## Sr2PdO4 in Cmmm
DFT-HSE06 results
remark: doubtful
hole mass (harmonic mean over directions): 1.300 m_e

## TaWCSe₂ in P3m1
rev-vdW-DF2 results
theoretical band gap: 0.00 eV

## MoNiSi in Imma
SOGGA results
density of states within about 0.2 eV of the Fermi level: 0.641 states/eV per atom

## ordered In₀.₅Ga₀.₅P₀.₂₅As₀.₇₅ in Pmm2
DFT-r2SCAN results
energy of formation: -0.40 eV per atom

## rhombohedral LaFeO3 in R-3c, +2.4% biaxial strain in the (0001) plane
DFT-HSE06 results
net moment: 1.00 μB per atom
lab value: unstrained LaFeO3 (orthorhombic perovskite, Pnma): saturation moment per atom 0.0088 μB (single crystal, in a saturating field, weak ferromagnetic moment of canted antiferromagnet, bulk)

## Rb2AsPS4 in P1
MS2 results
remark: doubtful: it includes the strain energy of another functional's geometry
energy of mixing from RbAsS2 and RbPS2 in the Cc structure: -2.569 meV/atom

## TeF6 in Im-3m, at 8 GPa
DFT (LDA) results
lowest optical phonon at the zone centre (negative if imaginary): -132.4 cm⁻¹

## ScRhTe in F-43m, +1.5% biaxial strain in the (001) plane
DFT-r2SCAN results
energy relative to the unstrained cell: 5.409 meV/atom
mean in-plane stress, positive in tension: 2.764 GPa

## gamma-InSe in R3m, at 4 GPa
r²SCAN+D3(BJ) results
lattice constant a: 3.922 Å
lattice constant c: 24.01 Å
density: 6.038 g/cm³
mean distance to the nearest neighbour: 2.605 Å
shortest distance from In to its first shell of neighbours: 2.603 Å
longest distance from In to its first shell of neighbours: 2.728 Å
lab value: InSe (gamma polytype, rhombohedral, R3m) at ambient pressure: a = 4.002, c = 24.961 Å (X-ray diffraction); InSe (rhombohedral, R3m) at ambient pressure: density 5.53 g/cm³

## Zr3TiS8 in R-3m
vdW-DF2 results
energy of formation: -1.69 eV per atom

## chalcopyrite CuGaSe₂
PBEsol+D3(BJ) results
volume: 21.6 Å³ per atom
lab value: volume 21.76 Å³/atom (293 K, diffraction)

## RhNiCu₂ in Pmm2
DFT-HSE06 results
net moment: 0.49 μB per atom

## LaPd₂Ga in R3̄m, on the lattice of LaPd2Sn
DFT-r2SCAN results
mean distance to the nearest neighbour: 2.791 Å
mean distance from the Ga site to its 6 nearest neighbours: 2.738 Å

## Zn₂SnSe₄ in I4̄, at 1.5 GPa
DD-RSH-CAM results
theoretical band gap: 2.08 eV

## BaSnBiTaO₆ in Cm
DFT-HSE06 results
volume: 16.3 Å³ per atom

## Nb11Os in Immm
r²SCAN+rVV10 results
density of states within about 0.4 eV of the Fermi level: 1.066 states/eV per atom

## MgIn2SnO6 in R3, -0.5% uniaxial strain along [1-100]
DFT-r2SCAN results
lowest optical phonon at the zone centre (negative if imaginary): 139.3 cm⁻¹
mean electronic relative permittivity: 4.009
long-wavelength refractive index (mean over directions): 2.002

## AgY₂ in P4/mmm, on the lattice of MgY2
HSEsol+SOC results
theoretical band gap: 0.00 eV

## CsRbNaAlH₆ in F4̄3m
DFT-PBEsol results
volume: 14.6 Å³ per atom

## K₂TeO₃ in Cc
DFT-HSE06 results
theoretical band gap: 4.46 eV

## GdRbO₂ in R3̄m
DFT-HSE06 results
volume: 20.4 Å³ per atom
lab value: volume 17.79 Å³/atom (diffraction)

## Mn₃ZnC in Pm3̄m
HISS results
net moment: 2.26 μB per atom
lab value: saturation moment per atom 0.948 μB (perovskite, ferromagnetic, per Mn atom)

## ordered In₀.₂Al₀.₄Ga₀.₄P₀.₂As₀.₈ in Cm
DFT (LDA) results
remark: doubtful: it includes the strain energy of another functional's geometry
energy of formation: -0.36 eV per atom

## ZrNbWAl₉ in Fmm2
DFT-HSE06 results
energy of formation: -0.41 eV per atom

## Ag₃AsO₄ in R3c
RS-DDH results
theoretical band gap: 1.80 eV
lab value: Ag3AsO4 (P-43n): band gap 1.55 eV (powder, diffuse reflectance)

## delta′-NbN in P6₃/mmc, +0.8% uniaxial strain along [0001]
HSE12 results
remark: without LO-TO splitting
top optical phonon: 700 cm⁻¹

## NiAs-type AlAs in P63/mmc, +2% uniaxial strain along [0001], other dimensions held
AM05 results
density of states within about 0.2 eV of the Fermi level: 0.230 states/eV per atom
mean Fermi velocity: 6.191 10⁵ m/s
energy relative to the unstrained cell: 2.818 meV/atom
uniaxial stress, positive in tension: 2.826 GPa

## Au₂NiIn in I4/mmm
DFT-PBEsol results
energy of formation: -0.07 eV per atom

## ZnSnSSe in P2/m
PET-OMAD-S (machine-learned potential) results
energy of formation: -0.43 eV per atom

## MgCdZn2O4 in P3m1
MVS results
theoretical smallest direct gap: 1.036 eV

## K₂WO₂F₄ in C2/m
PET-MAD-S 1.6 (machine-learned potential) results
volume: 15.1 Å³ per atom

## ordered Cs₀.₇₅Rb₀.₂₅AsH in P1, at 1 GPa
DFT-HSE06 results
lowest optical phonon at the zone centre (negative if imaginary): 37.85 cm⁻¹